{"formula": "tetragonal Y2GeS", "sg": "I41/amd, No. 141", "xc": "r²SCAN+rVV10", "net moment [μB per atom]": 0.00}
{"formula": "trigonal Y2Mg4C3Se", "sg": "P-3m1, No. 164", "xc": "r²SCAN+rVV10", "density [g/cm³]": 4.07, "energy above competing phases [meV/atom]": 84, "cohesive energy [eV/atom]": 4.68}
{"formula": "rhombohedral Ti3V10O16", "sg": "R-3m, No. 166", "xc": "r²SCAN+U", "bulk modulus [GPa]": 163}
{"formula": "hexagonal WTe", "sg": "P63/m, No. 176", "xc": "DFT (r2SCAN)", "energy of formation [eV per atom]": -0.07}
{"formula": "monoclinic TlPr2MnTe5", "sg": "P2/c, No. 13", "xc": "DFT (r2SCAN)", "volume [Å³ per atom]": 33.2}
{"formula": "rhombohedral Li2Ba8Mn2WTe3O24", "sg": "R3m, No. 160", "xc": "r²SCAN+U", "energy of formation [eV per atom]": -2.46}
{"formula": "triclinic Pd2Ir2S5", "sg": "P1, No. 1", "xc": "r²SCAN+rVV10", "volume [Å³ per atom]": 16.6}
{"formula": "Ti2MnGa", "sg": "F-43m", "xc": "DFT (r2SCAN)", "bulk modulus [GPa]": 106}
{"formula": "monoclinic Cu5Si2S", "sg": "C2/m, No. 12", "xc": "DFT (r2SCAN)", "volume [Å³ per atom]": 13.7}
{"formula": "Zn3O2", "sg": "Cmc21", "xc": "DFT (r2SCAN)", "density [g/cm³]": 5.98, "energy above competing phases [meV/atom]": 52, "cohesive energy [eV/atom]": 3.28, "states at Fermi level [per eV per atom]": 0.04}
{"formula": "monoclinic ZnSc2GeO6", "sg": "P21/c, No. 14", "xc": "r²SCAN+U", "net moment [μB per atom]": 0.00}
{"formula": "orthorhombic MnRhBi3", "sg": "Cmmm, No. 65", "case": "double counting: fixed, kelvin: 600", "xc": "PBEsol+DMFT at 600 K with a fixed double counting, paramagnetic", "paramagnet's gap by DMFT [eV]": 0.0, "paramagnet's largest lasting local moment along one axis by DMFT [μB]": 4.00, "largest instantaneous local moment along one axis by DMFT [μB]": 4.08}
{"formula": "tetragonal BaCoO2", "sg": "I-42d, No. 122", "xc": "DFT (r2SCAN)", "largest altermagnetic splitting [eV]": 0.02, "mean altermagnetic splitting [eV]": 0.003, "lead of the best altermagnetic order over the best other [meV per magnetic atom]": 6.5}
{"formula": "(221)-oriented tetragonal Zr4MnSi surface", "sg": "P4/mcc, No. 124", "xc": "DFT (r2SCAN)", "surface energy [J/m²]": 1.98}
{"formula": "monoclinic Sn3NbTe5", "sg": "Cm, No. 8", "xc": "r²SCAN+rVV10", "energy of formation [eV per atom]": -0.33}
{"formula": "(20-21)-oriented trigonal Ta2Co9Si surface", "sg": "P-3m1, No. 164", "xc": "DFT (r2SCAN)", "surface energy [J/m²]": 2.31}
{"formula": "(100)-oriented orthorhombic SbAs surface", "sg": "Pnma, No. 62", "xc": "r²SCAN+rVV10", "surface energy [J/m²]": 0.25}
{"formula": "monoclinic K2AgCuF6", "sg": "P21/c, No. 14", "xc": "hybrid DFT (HSE06)", "mean altermagnetic splitting in HSE06 [eV]": 0.081}
{"formula": "monoclinic Ti4Ru3Cu3", "sg": "Pm, No. 6", "xc": "DFT (r2SCAN)", "theoretical band gap [eV]": 0.00}
{"formula": "orthorhombic YMn2AlC", "sg": "Cmcm, No. 63", "xc": "DFT (PBEsol)", "net moment [μB per atom]": 0.00}
{"formula": "trigonal MnCo2AlGe2", "sg": "P-3m1, No. 164", "xc": "DFT (r2SCAN)", "bulk modulus [GPa]": 101}
{"formula": "hexagonal PtHg", "sg": "P6/mmm, No. 191", "xc": "DFT (r2SCAN)", "shear modulus [GPa]": 35, "Young's modulus [GPa]": 97}
{"formula": "tetragonal TiV5Ga2", "sg": "P-4m2, No. 115", "xc": "DFT (PBEsol)", "volume [Å³ per atom]": 13.6}
{"formula": "rhombohedral MgGa2GeO6", "sg": "R3, No. 146", "xc": "DFT (r2SCAN)", "net moment [μB per atom]": 0.00}
{"formula": "TiIrF5", "sg": "P4/nmm", "xc": "r²SCAN+U", "remark": "the magnetic order is undecided", "net moment [μB per atom]": 0.08}
{"formula": "trigonal AuIn2Bi", "sg": "P-3m1, No. 164", "xc": "r²SCAN+rVV10", "net moment [μB per atom]": 0.00}
{"formula": "(112)-oriented orthorhombic Y2CrNiSi4 surface", "sg": "Pmmn, No. 59", "xc": "DFT (r2SCAN)", "surface energy [J/m²]": 1.46}
{"formula": "Ca2Pt2O5", "sg": "P21/c", "xc": "DFT (r2SCAN)", "net moment [μB per atom]": 0.00}
{"formula": "Ti2RuSi", "sg": "F-43m", "xc": "DFT (r2SCAN)", "largest atomic moment [μB]": 1.16, "magnetisation [T]": 0.41, "size of the spin polarisation at Fermi level [%]": 100, "lead of parallel spins over the best other order [meV per magnetic atom]": 138}
{"formula": "MnTe", "sg": "F-43m", "observed": "MnTe (F-43m): Young's modulus 34 GPa (film, nanoindentation on the)", "xc": "DFT (r2SCAN)", "shear modulus [GPa]": 12, "Young's modulus [GPa]": 34}
{"formula": "tetragonal Fe2RhPd", "sg": "I4/mmm, No. 139", "xc": "DFT (r2SCAN)", "net moment [μB per atom]": 0.00}
{"formula": "(001)-oriented monoclinic PtMoO5 surface", "sg": "P21/c, No. 14", "xc": "DFT (r2SCAN)", "surface energy [J/m²]": 0.90}